Computed values

compound  symmetry  system  theory  volume per atom [Å³ per atom]  lab value
YPb2SbO6  C2/m  -  r2SCANh+SOC  14  YPb2SbO6 (C2/c): volume = 14.33 Å³/atom (300 K, diffraction)
B2 CoGa  Pm-3m  at 9 GPa  PET-OMAD-S (machine-learned potential)  11  CoGa (Pm-3m) at ambient pressure: volume = 11.92 Å³/atom (diffraction)
La$_{2}$AgF$_{8}$  #12  -  PET-MAD-S 1.6 (machine-learned potential)  17  -
W$_{2}$CrFe  #225  -  PBEsol  13  -
Pd3Sn  Pmmn  -  PET-OMAD-S (machine-learned potential)  16  Pd3Sn (Pm-3m): volume = 15.61 Å³/atom (diffraction)
Zn4S3Te  Amm2  -  OFR2  21  -
K$_{2}$PbF$_{2}$Cl$_{2}$  #139  -  HSE06  27  -
cubic perovskite SrSiO$_{3}$  -  -  AM05  10  SrSiO3 (C2/c): volume = 14.92 Å³/atom (293 K, diffraction)
LaSc$_{2}$In$_{3}$Te$_{6}$  #8  -  LDA  31  -
B2 CoFe  Pm-3m  -  HSE06  12  volume = 11.66 Å³/atom (diffraction)
Ga2Al2PSb2As  C2  -  PBEsol  25  -
ordered Mg$_{0.25}$Zn$_{0.75}$Se  #6  -  r2SCAN  24  -